First-principles data

Calculations on spinel Co3O4 with optB88-vdW (remark: not the ground state) yield a largest spin moment on one atom of 2.299 μB. Experiment gives Co3O4 (Fd-3m) an ordered moment of 3.02 μB (normal spinel, for Co).
With r2SCAN meta-GGA, we obtain for spinel CoFe2O4 a largest spin moment on one atom of 3.946 μB.
With PBE+U, we obtain for SrInMnO4 [Pnma] a largest spin moment on one atom of 2.170 μB.
Calculations on BiMnF6 [Cmme] with r2SCAN meta-GGA yield a largest spin moment on one atom of 3.770 μB.
Calculations on Ca2VO3F [P4/nmm] with r2SCAN meta-GGA yield a largest spin moment on one atom of 1.700 μB.
Calculations on YHo3N4 [Pm-3m] with HSE06+D3(BJ) yield a largest spin moment on one atom of 3.973 μB.
With rev-vdW-DF2, we obtain for NaTiV2O6 [Cm] a largest spin moment on one atom of 1.429 μB.
Calculations on MnZnTe2 [R3m] with DFT-LDA (remark: not the ground state) yield a largest spin moment on one atom of 4.580 μB.
With vdW-DF, we obtain for NiO [R-3m] (+5.4% shear strain between [1-100] and [0001]) a largest spin moment on one atom of 1.315 μB. In experiments on unstrained NiO (NaCl type, rhombohedrally distorted, R-3m), the ordered moment is 1.8 μB (for Ni).
Calculations on MnBr2 [C2/m] (+0.8% biaxial strain in the (001) plane) with MS2 yield a largest spin moment on one atom of 4.482 μB. When unstrained MnBr2 (CdI2 type, P-3m1) is measured, the ordered moment is 5 μB (for Mn).
With HSE06 hybrid DFT, we obtain for Ba2SmPaO6 [Fm-3m] a largest spin moment on one atom of 4.915 μB.
With DFT-LDA, we obtain for NiPS3 [C2/m] (+0.5% biaxial strain parallel to (001)) a largest spin moment on one atom of 0.924 μB, an energy relative to the unstrained cell of 0.566 meV/atom and a mean in-plane stress, positive in tension of 1.052 GPa. Measurements on unstrained NiPS3 (monoclinic layered honeycomb, C2/m) find an ordered moment of 1.05 μB (for Ni, quoted from earlier experiment).
Calculations on ScBiFe2O6 [R3] (magnetic moments reversed on every other (0001) plane) with r²SCAN+rVV10 yield a largest spin moment on one atom of 3.786 μB.
Calculations on FeC2N2S2 [P-1] (-0.8% biaxial strain in the (001) plane) with optB88-vdW yield a largest spin moment on one atom of 1.799 μB. As measured, unstrained FeC2N2S2 (C2/m) has an ordered moment of 4.95 μB (for Fe, 10 K, neutron powder diffraction).
Calculations on CrFe3O6 [R3] (+1% biaxial strain parallel to (0001)) with DFT (PBE) yield a largest spin moment on one atom of 3.484 μB, an energy relative to the unstrained cell of 2.036 meV/atom and a mean in-plane stress, positive in tension of 3.267 GPa.
With r2SCAN meta-GGA, we obtain for Ca3CoCrO6 [R-3c] a largest spin moment on one atom of 2.850 μB.
Calculations on Cs2Li3CoO4 [Ibam] with PBE+U yield a largest spin moment on one atom of 2.930 μB.
With HSE06 hybrid DFT, we obtain for TiBiFe2O6 [R3] (at 1.5 GPa) (remark: not the ground state) a largest spin moment on one atom of 3.963 μB.
With DFT (PBEsol), we obtain for HfNbTi2O8 [P2] a largest spin moment on one atom of 0.234 μB.
With r2SCAN meta-GGA, we obtain for Na4FeO3 [Cc] (ferromagnetic) a largest spin moment on one atom of 3.489 μB.
Calculations on CaFeGa [P-3m1] with DFT (PBE) yield a largest spin moment on one atom of 2.460 μB.
With PBE+U, we obtain for Eu3ReB7 [Cmcm] a largest spin moment on one atom of 6.650 μB.
Calculations on Pb2FeTaO6 [Fm-3m] (+1% uniaxial strain along [111]) with DFT (PBEsol) (remark: not the ground state) yield a largest spin moment on one atom of 4.003 μB and a uniaxial stress, positive in tension of 2.052 GPa. Measurements on unstrained Pb2FeTaO6 (alloy, R3m) find an ordered moment of 3.08 μB (for Fe, 10 K, neutron powder diffraction).
Calculations on MnC2O6 [P21/c] with r²SCAN+D3(BJ) yield a largest spin moment on one atom of 2.999 μB.
Calculations on LiCrPBr [P3m1] (+3% biaxial strain parallel to (0001)) with DFT (PBEsol) yield a largest spin moment on one atom of 2.967 μB, an energy relative to the unstrained cell of 11.55 meV/atom and a mean in-plane stress, positive in tension of 3.494 GPa.
With HSE06 hybrid DFT, we obtain for CoGe [Pm-3m] a largest spin moment on one atom of 1.184 μB.
With PBE+U, we obtain for GaVO4 [P3_121] a largest spin moment on one atom of 0.000 μB.
With r2SCAN meta-GGA, we obtain for NaVO2 [R-3m] (+3% biaxial strain in the (001) plane) (remark: not the ground state) a largest spin moment on one atom of 1.858 μB. When unstrained NaVO2 (C2/m) is measured, the ordered moment is 0.98 μB (powder, for V).
Calculations on pseudobrookite Fe2TiO5 (+3% biaxial strain parallel to (100)) with DFT (PBEsol) yield a largest spin moment on one atom of 3.843 μB, an energy relative to the unstrained cell of 11.48 meV/atom and a mean in-plane stress, positive in tension of 5.253 GPa.
With DFT (PBEsol), we obtain for NaNiO2 [P21/c] (+1% biaxial strain in the (001) plane) a largest spin moment on one atom of 0.704 μB, an energy relative to the unstrained cell of 1.001 meV/atom and a mean in-plane stress, positive in tension of 2.009 GPa. Experiment gives unstrained NaNiO2 (monoclinic Jahn-Teller distorted layered structure, C2/m) an ordered moment of 1 μB (powder, for Ni, neutron diffraction).
With PBE+U, we obtain for Ca2MnB2O6 [P21/c] a largest spin moment on one atom of 4.620 μB.
Calculations on Na5CoF8 [R-3m] with r2SCAN meta-GGA yield a largest spin moment on one atom of 3.230 μB.